InGaO3 (R3c) | revPBE | volume 11.7 Å^3/atom [experiment: InGaO3 (P63/mmc): volume = 11.42 Å³/atom (diffraction)]
YSc4InN6 (C2/m), biaxially strained by +2.4% in the (001) plane | SevenNet-0 (machine-learned potential) | volume 12.7 Å^3/atom
SnSi5 (C2/m) | PET-MAD-S 1.6 (machine-learned potential) | volume 22.3 Å^3/atom
SnGeSi2O8 (Cmm2), [100] axis strained uniaxially by +3.6% | MACE-MPA-0+D3(BJ) (machine-learned potential) | volume 9.6 Å^3/atom
rock-salt niobium carbide | DFT (PBE) | volume 11.4 Å^3/atom [experiment: volume = 11.16 Å³/atom (diffraction)]
Al7As4Sb3 (R3m), biaxially strained by -4.5% in the (0001) plane | DFT (PBE) | volume 24.6 Å^3/atom
CsLaNF (R3m), [11-20] axis strained uniaxially by +3% | PBE+D3(BJ) | volume 22.9 Å^3/atom
vanadium (Im-3m), biaxially strained by +1.5% in the (110) plane | r2SCAN meta-GGA | volume 13.4 Å^3/atom [experiment: unstrained V (Im-3m): volume = 13.83 Å³/atom (298 K, diffraction)]
CuAu-I-type platinum manganese, biaxially strained by +3% in the (001) plane | PET-OMat-S (machine-learned potential) (remark: doubtful: it relaxed to a cell whose proportions differ from the given one's by over 8%) | volume 15.3 Å^3/atom [experiment: unstrained MnPt (P4/mmm): volume = 14.66 Å³/atom (diffraction)]
Li2GaAlO4 (C2/m), biaxially strained by -3% in the (010) plane | DFT (PBEsol) | volume 8.1 Å^3/atom
Al4PAs2Sb (Pm) | GFN1-xTB (tight binding) | volume 22.3 Å^3/atom
Nb8Mn2Cu5 (P4_2/mnm) | DFT (PBE) | volume 15.7 Å^3/atom
Rh (Fm-3m), at 9 GPa | MEAM (force field) | volume 13.3 Å^3/atom [experiment: Rh (Fm-3m) at ambient pressure: volume = 13.75 Å³/atom (diffraction)]
NbW (Cmmm), at p = 9 GPa | PET-OMat-S (machine-learned potential) | volume 16.5 Å^3/atom
La4Y2O9 (C2/m) | DFT (PBE) | volume 15.8 Å^3/atom
blue gold (AuIn2) | PET-OMat-S (machine-learned potential) | volume 24.5 Å^3/atom [experiment: volume = 22.91 Å³/atom (diffraction)]
Y2InGaSe6 (P-6m2) | DFT-LDA | volume 26.3 Å^3/atom
HfPtSi (Pnma) | PET-OMat-S+D3(BJ) (machine-learned potential) | volume 15.7 Å^3/atom [experiment: volume = 15.91 Å³/atom (diffraction)]
LiCuIn2Te4 (I-4) | PET-OMAD-S (machine-learned potential) | volume 30.9 Å^3/atom
C15 TiCo2 (Fd-3m), +1.5% uniaxial strain along [001] | DFT (PBEsol) | volume 11.8 Å^3/atom [experiment: unstrained TiCo2 (Fd-3m): volume = 12.55 Å³/atom (diffraction)]
silica (P3_121) | SevenNet-l3i5+D3(BJ) (machine-learned potential) | volume 12.6 Å^3/atom [experiment: volume = 12.56 Å³/atom (diffraction)]
FeCoMnNi (Pmmm) | DFT (PBEsol) | volume 10.4 Å^3/atom
Mn6SnGe (P4/mmm), [100] axis strained uniaxially by +0.5% | DFT (PBE) (remark: not the ground state) | volume 13.3 Å^3/atom
NbWCrSi6 (I4mm) | PET-OMat-S (machine-learned potential) | volume 13.5 Å^3/atom
hexagonal-diamond Ge (P63/mmc), started as lonsdaleite | MACE-MPA-0 (machine-learned potential) | volume 23.6 Å^3/atom [experiment: Ge (Fd-3m): volume = 22.63 Å³/atom (298 K, diffraction)]
SrPbZrTiO6 (Pmm2), [001] axis strained uniaxially by +3% | DFT (PBE) | volume 14.1 Å^3/atom
K2TaNbO6 (P4mm) | DFT-LDA | volume 12.6 Å^3/atom
ScTaB4 (Pmmm), -1% biaxial strain in the (001) plane | DFT (PBE) | volume 9.3 Å^3/atom
InGaAlP3 (P3m1) | SevenNet-0 (machine-learned potential) | volume 22.6 Å^3/atom
IGZO (R3m) | DFT (PBE) | volume 12.1 Å^3/atom
KLaNb2Se6 (P4/mmm) | SevenNet-l3i5 (machine-learned potential) | volume 27.0 Å^3/atom
YZr2Ni3Al3 (Amm2) | PET-OMat-S (machine-learned potential) | volume 16.7 Å^3/atom